Experiment gives SnS2 (P-3m1) a highest zone-centre phonon of 339 cm⁻¹ (single crystal, room-temperature far-infrared reflectivity).
Q: What does MS2 give for 2H-tin disulfide (remark: without LO-TO splitting)?
A: The maximum zone-center phonon frequency (no LO-TO splitting) is 348 1/cm.

Experimentally, V2GeC (P63/mmc) has a = 3.003 Å (powder, X-ray diffraction).
Task: estimate the LDA result for MAX-phase V$_2$GeC.
Answer: cell parameter a 2.949 Å and lattice parameter c 11.950 Å

Task: estimate the r2SCAN+rVV10 with independent particles and HSE06's gap, where absorption reaches 1 per μm result for Cs$_2$AgVS$_4$ (space group Fddd, No. 70) (geometry from r2SCAN plus rVV10 nonlocal correlation) (remark: by direct transitions alone, 0.20 eV above the indirect gap).
Answer: theoretical E$_g$ (optical) 2.61 eV

Measurements on TlInTe2 (I4/mcm) find a Debye temperature of 148 K (TlSe type).
Task: estimate the vdW-DF-cx result for tetragonal thallium indium ditelluride (space group I4/mcm, No. 140).
Answer: sound velocity, longitudinal 2.57 km/s, S-wave velocity V$_S$ 1.48 km/s and θ$_D$ 154 K